L12 AlPt3 was studied in r2SCAN (remark: without LO-TO splitting), where its highest optical phonon frequency at Γ equals 214 1/cm.

Within r2SCAN, FrLuTe2 (space group P63/mmc, no. 194) is found to have a computed E_gap of 1.70 eV.

Within HSEsol, ZnV2O6 (space group Amm2, no. 38) (at 2 GPa) is found to have a computed smallest valence-to-conduction band gap at the same k-point of 3.217 eV. Experimentally, ZnV2O6 (C2/m) at ambient pressure has a smallest direct gap of 2.6 eV (powder, diffuse reflectance).

Cd3ZnO4 (space group P-43m) (-0.5% biaxial strain in the (110) plane) was studied in r2SCAN+D3(BJ)-ATM, where its atomic volume equals 14.9 Å^3/atom.

Within rVV10, AsP (space group P-3m1, no. 164) is found to have an atomic volume of 23.8 Å^3/atom.

Within PET-OMat-S (machine-learned potential), CGe7 (space group Pmm2, no. 25) (remark: without LO-TO splitting) is found to have a highest optical phonon frequency at Γ of 568 1/cm.

MnRu4Ga3 (space group R-3m, no. 166) (on the lattice of MnCo4Ga3) was studied in r2SCAN, where its frequency of the lowest Γ-point optical mode (negative values denote imaginary frequencies) equals 154.7 1/cm.

Within HSE06, InAl3P2As2 (space group Amm2) (+1.2% uniaxial strain along [100]) is found to have a computed smallest valence-to-conduction band gap at the same k-point of 1.998 eV.

Within r2SCAN, Li2In (space group I4/mmm, no. 139) is found to have a computed E_gap of 0.00 eV.

Within HSE06, ordered Mg0.5Zn0.5S0.25Se0.75 (space group P3m1, no. 156) is found to have a computed smallest valence-to-conduction band gap at the same k-point of 2.697 eV.

Ti3Ir2In3 (space group P-62m) was studied in SevenNet-l3i5 (machine-learned potential), where its bulk modulus B0 equals 113 GPa.

CdMgZnTe3 (space group Cc, no. 9) was studied in GW (G₀W₀@r2SCAN), where its computed E_gap equals 2.59 eV.

RuPtCuAl (space group F-43m, no. 216) was studied in r2SCAN, where its frequency of the lowest Γ-point optical mode (negative values denote imaginary frequencies) equals 161.9 1/cm, its electron-phonon interaction constant lambda equals 0.350 and its 300 K electron mean free path equals 6.562 nm.

Within r2SCAN+rVV10, PbHg5Se2Te4 (space group Cm, no. 8) (at 2 GPa) is found to have an atomic volume of 32.3 Å^3/atom.

Within r2SCAN, Nb3In (space group P4/mmm, no. 123) is found to have a phonon-limited basal-plane resistivity at room temperature of 24.97 uOhm cm, a phonon contribution to the c-axis resistivity at room temperature of 45.70 uOhm cm, an electron-phonon interaction constant lambda of 0.376 and a 300 K electron mean free path of 5.760 nm.

Within PBEsol+D3(BJ), CaCuO2 (space group P4/mmm, no. 123) (-2% uniaxial strain along [100]) is found to have a density of states within about 0.2 eV of the Fermi energy of 0.174 states/eV per atom and a mean Fermi velocity ⟨vF⟩ of 6.741 10⁵ m/s.